DFT results

## monoclinic potassium silver hydride (KAgH₂) (C2/m)
HSE results
calculated smallest direct gap: 2.911 eV

## tetragonal lithium magnesium gallium sulfide (LiMg₂GaS₄) (I4̄2m)
r²SCAN results
static dielectric constant: 6.7

## orthorhombic ordered Sr₀.₅Ca₀.₅AgAuSi₂ (C222), lattice parameters set to SrCaAg₂Cu₂Si₄ values
GGA-PBEsol results
density of states within about 0.2 eV of the Fermi level: 0.261 states/eV per atom

## cubic strontium lanthanum niobium oxide (Sr₂LaNbO₆) (Fm3̄m)
AM05 results
energy relative to the R-3 structure: 128.2 meV/atom

## cubic ScCu₂Zn intermetallic (Fm3̄m)
HSE results
formation energy: -0.26 eV per atom

## trigonal ordered Cd₀.₆₂₅Hg₀.₃₇₅S (P3m1), ε_biax = -1% in the (0001) plane
GGA-PBEsol results
volume: 24.7 Å³ per atom

## monoclinic ordered Sc₀.₅Ga₀.₅N (C2/m)
r²SCAN results
mean distance from the Ga site to its 6 nearest neighbours: 2.169 Å

## orthorhombic ordered In₀.₂₅Ga₀.₅Al₀.₂₅Sb (Amm2)
r²SCAN results
hole mass (harmonic mean over directions): 0.079 m_e

## tetragonal lanthanum yttrium aluminum carbide (La₅YAl₂C₂) (I4/mmm)
r²SCAN results
density: 5.190 g/cm³
mean distance to the nearest neighbour: 2.770 Å
lattice constant a: 7.365 Å
lattice constant c: 10.16 Å
mean distance from Y to its 2 nearest neighbours: 2.459 Å
mean distance from La to its 2 nearest neighbours: 2.609 Å

## monoclinic rhodium aluminum bromide (RhAlBr₆) (C2)
PET-OMat-S+D3(BJ) (machine-learned potential) results
lowest optical phonon at the zone centre (negative if imaginary): 71.35 cm⁻¹

## rhombohedral barium titanium oxide, at 8 GPa
GLLB-SC results
calculated smallest direct gap: 3.960 eV
lab value: BaTiO3 (tetragonal, P4mm) at ambient pressure: smallest direct gap = 3.05 eV (single crystal, 298 K, from k^2 extrapolation, optical absorption edge)

## La2LuY3Bi6 (C2/m)
GGA-PBEsol results
density of states within about 0.4 eV of the Fermi level: 0.185 states/eV per atom
shear modulus (Hill average): 30.73 GPa
Young's modulus (Hill average): 78.11 GPa
highest zone-centre vibration of the computed cell: 159.1 cm⁻¹
energy of mixing from LaYBi2 and LuYBi2 in the R-3m structure: 9.495 meV/atom
Poisson's ratio (Hill average): 0.271

## Zr4Al (I4/m)
optB88-vdW results
density of states within about 0.2 eV of the Fermi level: 1.276 states/eV per atom

## rhombohedral AISe (AgInSe₂) (R3̄m), ε_[11̄00] = -0.75%, uniaxial
LDA results
density of states within about 0.2 eV of the Fermi level: 0.362 states/eV per atom
mean Fermi velocity: 4.233 10⁵ m/s
energy relative to the unstrained cell: 0.291 meV/atom
uniaxial stress, positive in tension: -0.587 GPa

## Sr4GeS5 (I4/mmm)
PET-OMAD-S (machine-learned potential) results
formation energy: -1.78 eV per atom

## monoclinic Cl₂F₂Nb (P2/c), at 4.5 GPa
optB86b-vdW results
calculated band gap: 0.00 eV

## alpha-Bi₂O₅Se, ε_biax = -0.8% in the (100) plane
RS-DDH results
calculated smallest direct gap: 4.514 eV

## trigonal ordered In₀.₅Ga₀.₅P₀.₂₅Sb₀.₇₅ (P3m1), ε_[0001] = -1.6%, uniaxial
r²SCAN results
volume: 29.5 Å³ per atom

## tetragonal IrNiCu₄ intermetallic (P4/mmm)
HSE results
volume: 12.1 Å³ per atom

## delafossite CuLaO₂
r²SCAN results
volume: 18.1 Å³ per atom
lab value: volume = 18.10 Å³/atom (diffraction)

## orthorhombic La₂PtCuZn₄ intermetallic (Amm2)
r²SCAN+SOC results
formation energy: -0.53 eV per atom

## triclinic Br₅H₂In (P1), lattice parameters set to H₂GaBr₅ values
DD-r²SCANH results
calculated smallest direct gap: 5.362 eV

## tetragonal HfIrCu₂ intermetallic (P4/mmm), lattice parameters set to HfIrRh₂ values
LDA results
density of states within about 0.2 eV of the Fermi level: 0.741 states/eV per atom
mean Fermi velocity: 3.460 10⁵ m/s

## hexagonal GeHfNZr (P6̄m2)
r²SCAN results
resistivity from phonons at 300 K (in the basal plane): 18.33 μΩ cm
resistivity from phonons at 300 K (along c): 51.36 μΩ cm
electron-phonon coupling constant λ: 0.628
electrons' mean free path at 300 K: 5.172 nm